Calculated properties

With PET-OMat-S (machine-learned potential), we obtain for K2ClBr [#166] (+2.25% biaxial strain in the (0001) plane) a lowest optical phonon at the zone centre (negative if imaginary) of 75.07 cm⁻¹.

With DFT-LDA, we obtain for TaScSr2O6 [#123] (remark: doubtful: it includes the strain energy of another functional's geometry) an energy of formation of -3.72 eV per atom.

Calculations on PbSnGe2 [#25] with GGA-PBE yield a density of states within about 0.2 eV of the Fermi level of 0.220 states/eV per atom and a mean Fermi velocity of 5.387 10⁵ m/s.

With r²SCAN, we obtain for KF [Fm-3m] a calculated smallest direct gap of 6.584 eV. In experiments on it, the band gap is 10.8 eV.

Calculations on rock salt tantalum carbide (+0.75% uniaxial strain along [111]) with GGA-PBEsol yield a volume of 11.0 Å³ per atom. Measurements on unstrained TaC (Fm-3m) find a volume of 11.04 Å³/atom (diffraction).

Calculations on SnDyPBr [#160] with rVV10 yield a density of 5.608 g/cm³, a mean distance to the nearest neighbour of 2.850 Å, a lattice constant a of 4.120 Å, a lattice constant c of 23.70 Å and a mean distance from the Dy site to its 6 nearest neighbours of 2.931 Å.

With DFT-LDA, we obtain for Sc2InN3 [P-3m1] a shear modulus (Hill average) of 130.8 GPa, a Young's modulus (Hill average) of 326.4 GPa, an elastic constant C11 of 424.1 GPa, an elastic constant C12 of 121.1 GPa and an elastic constant C13 of 111.3 GPa.

With GGA-PBEsol, we obtain for B2 PdCu [#221] a volume of 13.0 Å³ per atom. Experiment gives it a volume of 13.34 Å³/atom (diffraction).

With PBEsol+D3(BJ), we obtain for Ge2N2O [#44] a mean electron mass of 0.33 electron masses.

Calculations on Ti2Pt3Se10 [P-3m1] with DFT-LDA yield a density of states within about 0.4 eV of the Fermi level of 0.319 states/eV per atom.

Calculations on Pb2Ni3 [#166] with MS2 yield a density of states within about 0.2 eV of the Fermi level of 0.715 states/eV per atom.

Calculations on Be3HgS2Se2 [#25] (+1% biaxial strain in the (010) plane) with r²SCAN (remark: doubtful) yield a hole mass (harmonic mean over directions) of 0.686 m_e.

Calculations on BiPb2ScO6 [#38] with GGA-PBE yield an energy of formation of -1.55 eV per atom.

Calculations on Ge2SSe3 [#5] (-1.6% uniaxial strain along [001]) with HSE06@PBE yield a calculated smallest direct gap of 2.675 eV.

With HSE06@PBE, we obtain for Mg4GeSiO8 [#156] (+3% biaxial strain in the (0001) plane, other dimensions held) a calculated band gap of 5.30 eV.

With PBE+D3(BJ), we obtain for a sheet of Sb2OTe2 (-0.75% biaxial strain in its plane) an ionization potential of 4.60 eV.

With PET-OMAD-S (machine-learned potential), we obtain for 2H-gallium arsenide (+3.6% uniaxial strain along [11-20], other dimensions held) (remark: without LO-TO splitting) a top optical phonon of 244 cm⁻¹. Experiment gives GaAs (P63mc) a highest zone-centre phonon of 267 cm⁻¹ (nanostructure, Raman scattering at room temperature).

With GGA-PBEsol, we obtain for Bi2PrO4I [#123] (at 16 GPa) a net moment of 0.23 μB per atom.

Calculations on Co5Ge2Si3 [#12] with WC yield a density of states within about 0.2 eV of the Fermi level of 0.556 states/eV per atom, a spin polarisation near the Fermi level of -1.25 % and a largest spin moment on one atom of 0.548 μB.

With r²SCAN, we obtain for ReWV2Zr2 [#12] (+3% shear strain between [010] and [100]) a density of states within about 0.2 eV of the Fermi level of 0.746 states/eV per atom.

Calculations on Cu2Pt [#225] with SCAN yield a density of states within about 0.2 eV of the Fermi level of 0.387 states/eV per atom.

Calculations on TiTa3Co8 [P-4m2] (-3% biaxial strain in the (001) plane) with GGA-PBEsol yield a density of states within about 0.4 eV of the Fermi level of 1.358 states/eV per atom, a spin polarisation near the Fermi level of -8.71 %, a largest spin moment on one atom of 0.270 μB and a mean in-plane stress, positive in tension of -14.21 GPa.

With PW91, we obtain for Co6NbTi [#123] a density of states within about 0.2 eV of the Fermi level of 1.028 states/eV per atom.

Calculations on L12 GaPt3 with DFT-LDA yield a Poisson's ratio (Hill average) of 0.336, a longitudinal speed of sound in a polycrystal of 4.600 km/s, a transverse speed of sound in a polycrystal of 2.288 km/s and an elastic Debye temperature of 313.4 K.